Simulation summary

At the HSE level, Y7Cu16O29(BO3) in P1 shows a calculated band gap Eg of 1.82 eV.

According to r2SCAN+rVV10, Mg2HfTe4 in Cmmm has a calculated band gap Eg of 0.57 eV.

At the HSE level, Rb4Y2CdHfO8 in Cmce shows a calculated band gap Eg of 4.41 eV.

At the HSEsol level, Ag15CuCd8Ge8Se32 in P1 shows a calculated band gap Eg of 0.79 eV.

At the HSE level, ZnGaON in Pmn2_1 shows a calculated band gap Eg of 2.57 eV.

At the HSE06+D3 level, CaIn2P2 in P63/mmc shows a calculated band gap Eg of 1.27 eV.

According to HSE, Zn5SbO7F in Cm has a calculated band gap Eg of 3.06 eV.

At the HSE level, RbLaO2 in R-3m shows a calculated band gap Eg of 4.86 eV.

At the r2SCAN+rVV10 level, Nb4Mo10P7S14 in P321 shows a calculated band gap Eg of 0.00 eV.

According to r²SCAN, NiZn2 in C2/m has a calculated band gap Eg of 0.00 eV.

According to HSE, Be9C3N2 in Pnnm has a calculated band gap Eg of 2.39 eV.

At the G0W0 with spin-orbit coupling level, LiScHf4Zr15O39 in P1 shows a calculated band gap Eg of 2.69 eV.

According to r2SCAN+rVV10, Cs2ZnSe2 in C2/m has a calculated band gap Eg of 2.45 eV.

According to GGA-PBEsol, Ac2NTe in P4/nmm has a calculated band gap Eg of 0.00 eV.

At the HSE level, CaO2 in I4/mcm shows a calculated band gap Eg of 4.82 eV.

According to r²SCAN, Lu2Os in I4/mmm has a calculated band gap Eg of 0.00 eV.

According to HSE, α-AgVO3 has a calculated band gap Eg of 3.17 eV.

At the HSE level, CsIr4GaAl2Ge in P4/nmm shows a calculated band gap Eg of 0.00 eV.

At the GW (G0W0 from r2SCAN) level, CsAs2S3 in Imm2 (start: r²SCAN) shows a calculated band gap Eg of 3.29 eV.

According to HSE, zinc-blende BAs has a calculated band gap Eg of 1.83 eV. When it is measured, the band gap is 1.82 eV (cubic (zinc blende), single crystal, 300 K, UV-visible absorption).

At the HSEsol level, Ag4MgCd8In3Se15I in Pm shows a calculated band gap Eg of 1.24 eV.

According to r²SCAN, NaCuTiO3 in C2/m has a calculated band gap Eg of 2.02 eV.

At the HSE level, SrZnPbAs2 in R-3m shows a calculated band gap Eg of 0.40 eV.

According to r²SCAN, Pd5Hg2In4 in I4/mmm has a calculated band gap Eg of 0.00 eV.